Compound	Symmetry	Method	Result	measured
Ag5Fe3Al2Se10	Pm	r2SCAN	enthalpy of formation -0.5 eV atom⁻¹	-
TiO2(B)	-	r2SCANh	atomic volume 12 A^3/atom	TiO2 (P42/mnm): volume 10.40 Å³/atom (diffraction)
TiNbSb	I4/mmm	PBE	enthalpy of formation -0.4 eV atom⁻¹	-
ZnAl2O4 spinel	Fd-3m	PBE	enthalpy of formation -2.6 eV atom⁻¹	formation enthalpy -2067 kJ/mol (cubic)
Ni2CoCl6	P-31m	PBE	atomic volume 24 A^3/atom	-
Ra2TiTaO6	Fm-3m	r2SCAN	enthalpy of formation -3.2 eV atom⁻¹	-
BaCuTeF	P4/nmm	r2SCAN	crystallographic density Dx 6.27 g/cm3; decomposition energy ΔEd (compound minus competing phases) -19 meV per atom; E_coh 4.41 eV atom⁻¹	-
Ca3Gd2Nb5N10	R-3m	r2SCAN	total DOS at the Fermi energy 0.388 per eV per atom	-